Formula, Space group, measured, Functional, Average volume per atom [Å³/atom]
MoCoB, Pnma, volume 10.39 Å³/atom (diffraction), r²SCAN, 10.1
Cs2Na2TiTe4, P42/mcm, -, r²SCAN+rVV10, 41.1
CdTc2O8, No. 164, -, r²SCAN, 17.9
CsI3, No. 62, volume 47.45 Å³/atom (diffraction), r²SCAN+rVV10, 46.5
LuIn2, No. 65, -, r²SCAN, 24.1
Li2YS2, No. 164, -, r²SCAN+rVV10, 17.4
ZrSb, No. 63, -, r²SCAN+rVV10, 23.5
BaScO2(OH), No. 26, -, r²SCAN, 12.7
Si6IBr2, No. 12, -, r²SCAN+D4, 25.6
ScZrH3, P4/nmm, -, r²SCAN, 10.7
LiBF4, I-4, "LiBF4 (P3121): volume 12.67 Å³/atom (200 K, diffraction)", r²SCAN, 14.8
Cs2YIO6, No. 225, -, HSE06, 15.3
BaPd3Al2, No. 191, -, r²SCAN, 19.3
SnBi, No. 164, -, r²SCAN, 37.2
irarsite (IrAsS), No. 198, -, r²SCAN, 16.4
CaIn2Te, P4/mmm, -, r²SCAN+rVV10, 29.8